DFT results

SnHfCd₂O₆ in C2/m by r²SCAN -> density 8.254 g/cm³, mean distance to the nearest neighbour 2.083 Å, lattice constant a 9.623 Å, lattice constant b 5.729 Å, lattice constant c 5.493 Å, β of the conventional cell 124.8 °
Mo₃TiS₅Te₃ in P3m1 by rev-vdW-DF2 -> density 5.953 g/cm³, mean distance to the nearest neighbour 2.542 Å, lattice constant a 3.274 Å, lattice constant c 26.40 Å, mean distance from the Ti site to its 6 nearest neighbours 2.789 Å
TiHfS₄ in P2₁/m by GGA-PBEsol -> density 5.419 g/cm³, mean distance to the nearest neighbour 2.465 Å, lattice constant a 6.758 Å, lattice constant b 3.639 Å, lattice constant c 9.156 Å, β of the conventional cell 105.1 °
AuGa2 in Fm-3m by GGA-PBEsol -> density 9.929 g/cm³, mean distance to the nearest neighbour 2.634 Å, lattice constant a 6.083 Å, mean distance from the Ga site to its 4 nearest neighbours 2.634 Å; vs experiment: a = 6.08 Å (fluorite, 298 K)
NbGaSe₂Te₂ in P6̄m2 by r2SCAN+D3(BJ) -> density 6.653 g/cm³, mean distance to the nearest neighbour 2.701 Å, lattice constant a 3.654 Å, lattice constant c 12.43 Å, mean distance from the Ga site to its 6 nearest neighbours 2.612 Å
NbP in P63mc by GGA-PBE -> density 5.231 g/cm³, mean distance to the nearest neighbour 2.417 Å, lattice constant a 3.442 Å, lattice constant c 7.664 Å, mean distance from the P site to its 4 nearest neighbours 2.434 Å; vs experiment: NbP (β, I41md): density = 6.48 g/cm³
La2CoZrO6 in P4/mmm by GGA-PBEsol -> density 6.936 g/cm³, mean distance to the nearest neighbour 2.083 Å, lattice constant a 3.995 Å, lattice constant c 7.860 Å, mean distance from the Zr site to its 6 nearest neighbours 2.017 Å
Co₃Pt₃MoTi in P4̄m2 by GGA-PBEsol -> density 14.33 g/cm³, mean distance to the nearest neighbour 2.607 Å, lattice constant a 3.737 Å, lattice constant c 7.518 Å, mean distance from the Pt site to its 12 nearest neighbours 2.653 Å
Zn₂CdMnO₄ in Pm by GGA-PBE -> density 5.481 g/cm³, mean distance to the nearest neighbour 2.035 Å, lattice constant a 5.541 Å, lattice constant b 3.377 Å, lattice constant c 5.864 Å, β of the conventional cell 90.37 °
CoSi in P63/mmc by GGA-PBEsol -> density 5.018 g/cm³, mean distance to the nearest neighbour 2.220 Å, lattice constant a 3.870 Å, lattice constant c 4.441 Å, shortest distance from Co to another atom 2.220 Å; vs experiment: CoSi (cubic, P213): density = 6.65 g/cm³
NbTaP₂ in P4/mmm by GGA-PBE -> density 8.582 g/cm³, mean distance to the nearest neighbour 2.531 Å, lattice constant a 3.583 Å, lattice constant c 5.062 Å, mean distance from the P site to its 6 nearest neighbours 2.533 Å
NiGe in P213 by GGA-PBE -> density 8.220 g/cm³, mean distance to the nearest neighbour 2.474 Å, lattice constant a 4.734 Å, mean distance from the Ge site to its 7 nearest neighbours 2.537 Å
ZnCuF₄ in Cmmm by LDA -> density 5.222 g/cm³, mean distance to the nearest neighbour 1.956 Å, lattice constant a 6.443 Å, lattice constant b 6.458 Å, lattice constant c 3.132 Å, mean distance from the Cu site to its 6 nearest neighbours 1.986 Å
Ag₃AsO₄ (silver orthoarsenate) in P4̄3n by r²SCAN -> density 6.622 g/cm³, mean distance to the nearest neighbour 1.959 Å, lattice constant a 6.144 Å, mean distance from the As site to its 4 nearest neighbours 1.711 Å; vs experiment: density = 6.657 g/cm³, a = 6.132 Å (H2_1, 90 K, diffraction)
MoTaTi₂Si₄ in Pmm2 by r²SCAN -> density 6.731 g/cm³, mean distance to the nearest neighbour 2.612 Å, lattice constant a 3.019 Å, lattice constant b 8.114 Å, lattice constant c 4.884 Å, mean distance from the Ta site to its 12 nearest neighbours 2.802 Å
NaHSeO4 in P21/c by r²SCAN -> density 3.096 g/cm³, mean distance to the nearest neighbour 1.555 Å, lattice constant a 5.257 Å, lattice constant b 7.899 Å, lattice constant c 9.277 Å, β of the conventional cell 111.6 °; vs experiment: a = 5.295, b = 7.873 Å (diffraction structure determination, on the paper's own axes)
MoNbS₂Se₂ in P6̄m2 by PBE+D3(BJ) -> density 5.961 g/cm³, mean distance to the nearest neighbour 2.495 Å, lattice constant a 3.290 Å, lattice constant c 12.21 Å, mean distance from the Nb site to its 6 nearest neighbours 2.463 Å
B2 cobalt monoaluminide, +2.25% uniaxial strain parallel to [001] by GGA-PBEsol -> density 6.292 g/cm³, mean distance to the nearest neighbour 2.452 Å, shortest distance from Al to its first shell of neighbours 2.452 Å, longest distance from Al to its first shell of neighbours 2.452 Å, mean transverse strain -0.693 %; vs experiment: unstrained CoAl (B2, Pm-3m): density = 6.14 g/cm³ (from lattice parameters)
A15 vanadium-gallium, ε_biax = +1% in the (001) plane by GGA-PBE -> density 6.694 g/cm³, mean distance to the nearest neighbour 2.436 Å, shortest distance from Ga to its first shell of neighbours 2.667 Å, longest distance from Ga to its first shell of neighbours 2.690 Å, strain normal to the (001) plane -1.320 %; vs experiment: unstrained V3Ga (Pm-3n): density = 6.64 g/cm³ (x-ray lattice parameters)
Re₂S₃Se in Pm by PBE+D3(BJ) -> density 8.466 g/cm³, mean distance to the nearest neighbour 2.408 Å, lattice constant a 7.263 Å, lattice constant b 3.045 Å, lattice constant c 9.779 Å, β of the conventional cell 96.64 °
PtCo₃SiGe in Pm by GGA-PBE -> density 10.65 g/cm³, mean distance to the nearest neighbour 2.362 Å, lattice constant a 5.207 Å, lattice constant b 3.817 Å, lattice constant c 7.413 Å, β of the conventional cell 90.25 °
TaWSe₂Te₂ in P6̄m2 by rev-vdW-DF2 -> density 9.101 g/cm³, mean distance to the nearest neighbour 2.673 Å, lattice constant a 3.487 Å, lattice constant c 13.48 Å, mean distance from the Ta site to its 6 nearest neighbours 2.615 Å
Hf₂GeSiO₈ in Cmm2 by GGA-PBE -> density 7.546 g/cm³, mean distance to the nearest neighbour 1.887 Å, lattice constant a 6.488 Å, lattice constant b 6.532 Å, lattice constant c 6.082 Å, mean distance from the Hf site to its 6 nearest neighbours 2.077 Å
Ni₃PtGeSi in P3m1 by GGA-PBEsol -> density 10.97 g/cm³, mean distance to the nearest neighbour 2.386 Å, lattice constant a 3.976 Å, lattice constant c 5.218 Å, mean distance from the Pt site to its 14 nearest neighbours 2.675 Å
IrRu₃ in P6̄m2 by GGA-PBEsol -> density 15.25 g/cm³, mean distance to the nearest neighbour 2.629 Å, lattice constant a 2.698 Å, lattice constant c 8.558 Å, mean distance from the Ir site to its 12 nearest neighbours 2.690 Å
Ta₃HfSe₈ in I4̄2m by GGA-PBEsol -> density 8.734 g/cm³, mean distance to the nearest neighbour 2.592 Å, lattice constant a 6.319 Å, lattice constant c 12.89 Å, mean distance from the Ta site to its first shell of neighbours 2.648 Å
YAH (yttrium monoaluminate) by r²SCAN -> density 4.630 g/cm³, mean distance to the nearest neighbour 1.929 Å, lattice constant a 3.456 Å, lattice constant c 11.37 Å, mean distance from the Y site to its 6 nearest neighbours 2.250 Å; vs experiment: a = 3.68, c = 10.52 Å ((1,0)-type); YAlO3 (perovskite, Pnma): density = 5.35 g/cm³ (from unit-cell volume)
ZnSiN₂ (zinc silicon nitride) in R3m by GGA-PBEsol -> density 4.818 g/cm³, mean distance to the nearest neighbour 1.781 Å, lattice constant a 3.061 Å, lattice constant c 15.47 Å, mean distance from the Si site to its 4 nearest neighbours 1.824 Å
TaScS2 in P-6m2 by GGA-PBE -> density 5.998 g/cm³, mean distance to the nearest neighbour 2.509 Å, lattice constant a 3.346 Å, lattice constant c 8.279 Å, mean distance from the Sc site to its 2 nearest neighbours 2.573 Å
SrPbSn2O6 in I-42m by GGA-PBEsol -> density 7.805 g/cm³, mean distance to the nearest neighbour 2.168 Å, lattice constant a 5.681 Å, lattice constant c 8.283 Å, mean distance from the Sn site to its 6 nearest neighbours 2.062 Å
Sb (elemental antimony) in P4/mmm by r²SCAN -> density 6.873 g/cm³, mean distance to the nearest neighbour 3.069 Å, lattice constant a 3.096 Å, lattice constant c 3.069 Å, shortest distance from Sb to another atom 3.069 Å; vs experiment: Sb (trigonal, R-3m): density = 6.691 g/cm³ (single crystal, 298 K)
BaSi₂ (barium silicide) in R3̄m by r²SCAN -> density 4.046 g/cm³, mean distance to the nearest neighbour 2.737 Å, lattice constant a 4.024 Å, lattice constant c 33.98 Å, mean distance from the Ba site to its 7 nearest neighbours 3.375 Å; vs experiment: BaSi2 (orthorhombic BaSi2 type, Pnma): density = 3.68 g/cm³